{"formula": "PbMg3SrN4", "sg": "Cm", "case": "+3% uniaxial strain along [001]", "xc": "PET-OMat-S (machine-learned potential)", "volume per atom [Å^3/atom]": 15.4}
{"formula": "Hg6S4SeTe", "sg": "P3m1", "case": "-3% uniaxial strain along [11-20]", "xc": "r²SCAN", "total energy per atom referenced to zero strain [meV/atom]": 2.991, "uniaxial tensile stress (negative in compression) [GPa]": -1.189}
{"formula": "GaZnSiN3", "sg": "Cc", "xc": "r²SCAN", "lattice parameter along the a axis [angstrom]": 9.377, "b-axis lattice constant [angstrom]": 5.426, "unit-cell edge length c [angstrom]": 5.038, "mass per unit volume [g/cc]": 5.317, "⟨d_NN⟩ [angstrom]": 1.810, "conventional-cell β [degrees]": 90.03}
{"formula": "ZnCuY4", "sg": "P4/mmm", "xc": "vdW-DF-C09", "enthalpy of formation [eV atom⁻¹]": -0.16}
{"formula": "AgC2N3", "sg": "Pnma", "case": "-2.4% biaxial strain in the (100) plane", "xc": "HSE", "calculated band gap E_g [eV]": 4.71}
{"formula": "U3Si2Ge2", "sg": "I4/mmm", "xc": "GGA-PBEsol", "volume per atom [Å^3/atom]": 18.8}
{"formula": "Li2CdSiSe2Te2", "sg": "Fmm2", "xc": "r²SCAN", "volume per atom [Å^3/atom]": 27.2}
{"formula": "Sr3In2SnGe", "sg": "Imm2", "xc": "GGA-PBEsol", "density of states within about 0.2 eV of the Fermi energy [states/eV per atom]": 0.307}
{"formula": "NiCuCs2Cl6", "sg": "P-3m1", "case": "on the lattice of Rb2CuNiCl6", "xc": "LDA", "magnetic moment per atom [Bohr magnetons per atom]": 0.10}
{"formula": "LaAu2Li2", "sg": "I4/mmm", "case": "+0.8% biaxial strain in the (001) plane", "xc": "HISS+SOC", "density of states within about 0.2 eV of the Fermi energy [states/eV per atom]": 0.406}
{"formula": "Au5Fe", "sg": "C2/m", "xc": "r²SCAN", "calculated band gap E_g [eV]": 0.00}
{"formula": "WTaS4", "sg": "P-6m2", "xc": "rev-vdW-DF2", "C33 [GPa]": 64.87, "C44 [GPa]": 13.03, "Poisson's ratio (Voigt–Reuss–Hill average)": 0.252}
{"formula": "Ga2AlB2P5", "sg": "R3m", "case": "+2% uniaxial strain along [0001]", "xc": "r²SCAN", "electron effective mass [m0]": 0.37}
{"formula": "Ag3PS4", "sg": "Pmn21", "case": "+4.5% shear strain between [001] and [010]", "xc": "r²SCAN", "calculated minimum direct energy gap [eV]": 1.560, "lab value": "unstrained Ag3PS4 (Pmn21): band gap 2.43 eV (powder, diffuse reflectance)"}
{"formula": "Ti2YN3", "sg": "I4/mmm", "xc": "PBEsol+DMFT", "largest local d moment surviving at long times in the paramagnet [μB]": 0.128, "maximum equal-time d-shell moment [μB]": 1.418, "mass enhancement factor": 1.215}
{"formula": "WPSe5", "sg": "C2/c", "xc": "HSE", "calculated band gap E_g [eV]": 0.00}